Computed values

formula; space group; system; functional; remark; cell volume per atom [Å³ per atom]; measured
BaCu₂S₂; No. 139; ε_[100] = +2%, uniaxial; PET-MAD-S 1.6 (machine-learned potential); -; 19.2; unstrained BaCu2S2 (Pnma): volume 19.67 Å³/atom (diffraction)
GeO2; I4/mmm; -; r²SCAN; -; 21.3; GeO2 (P42/mnm): volume 9.21 Å³/atom (diffraction)
As₂SeTe₂; No. 12; -; LDA; -; 25.4; -
tetragonal InTe; I4/mcm; -; r²SCAN; -; 33.3; InTe (Fm-3m): volume 29.22 Å³/atom (diffraction)
Ti₂PtPdSi₂; No. 31; +2% biaxial strain parallel to (100); r²SCAN; -; 15.0; -
Ni2MnGa; Fm-3m; +4.5% biaxial strain in the (111) plane; PBEsol; -; 12.5; -
TiCrN₂; No. 156; -; PET-OMat-S (machine-learned potential); -; 9.2; -
EuGe2; P6/mmm; -; LDA; -; 21.3; -
Nb3TiO8; C2/m; -1.5% biaxial strain in the (001) plane; PBE; -; 11.6; -
Sc3NiC4; Immm; -; LDA; -; 10.6; -
sillimanite (Al₂SiO₅); -; +1.5% biaxial strain parallel to (100); rigid-ion Morse (force field); -; 10.2; unstrained Al2SiO5 (Pnma): volume 10.38 Å³/atom (298 K, diffraction)
TiGeO4; P-4m2; -; PBE; -; 10.3; -
TiAgCu₂; No. 225; -; PET-OMat-S (machine-learned potential); -; 14.3; -
HfO2; Pca21; -; MACE-MPA-0+D3(BJ) (machine-learned potential); -; 11.1; HfO2 (P21/c): volume 11.53 Å³/atom (diffraction)
MoVSe4; Cmmm; -; MACE-MPA-0 (machine-learned potential); -; 21.5; -
Ga2GeSiO7; Cm; -; r²SCAN; -; 11.0; -
YScIn₂N₄; No. 25; ε_[100] = +1.6%, uniaxial; optB88-vdW; -; 13.3; -
Zr₃NbC₄; No. 166; ε_[11̄00] = +2.4%, uniaxial; SevenNet-0 (machine-learned potential); -; 12.8; -
ordered W₀.₅Mo₀.₅O₃; No. 35; ε_[001] = +1.5%, uniaxial; PBE; -; 14.5; -
Ba₃ZrNb₂O₉; No. 65; -; PBEsol; -; 13.9; -
WMoSi4; C2/m; +3% uniaxial strain along [001]; PET-MAD-S 1.6 (machine-learned potential); -; 13.6; -
AlB₇N₈; No. 44; pressurized to 3 GPa; GFN1-xTB (tight binding); -; 9.1; -
TlBiI4; Cmmm; -; PBEsol; -; 46.0; -
ordered Ge₀.₅Si₀.₅C; No. 160; -; PBE; -; 11.8; -
VSi; Pnma; -; MACE-MPA-0 (machine-learned potential); doubtful: it relaxed to a cell whose proportions differ from the given one's by over 8%; 12.7; -
tantalum nitride (TaN); No. 189; -3% biaxial strain parallel to (0001); PBEsol; -; 10.8; unstrained TaN (P-62m): volume 11.34 Å³/atom (diffraction)
Al₃As₂Sb; No. 20; -; PBEsol; -; 24.9; -
LaNiSnH₂; No. 194; ε_[0001] = -1.5%, uniaxial; PET-OMat-S (machine-learned potential); -; 14.6; -
CoAg₂Al; No. 156; pressurized to 10 GPa; PBEsol; -; 13.6; -
K₄ZnP₂; No. 166; -0.5% biaxial strain parallel to (0001); PBE; -; 34.4; unstrained K4ZnP2 (R-3m): volume 34.53 Å³/atom (diffraction)
thallium bismuth sulfide (TlBiS₂); No. 166; pressurized to 2 GPa; MACE-MPA-0 (machine-learned potential); -; 26.8; TlBiS2 (R-3m) at ambient pressure: volume 26.59 Å³/atom (295 K, diffraction)
ordered AlP₀.₅As₀.₂₅Sb₀.₂₅; No. 111; -; SevenNet-0 (machine-learned potential); -; 23.3; -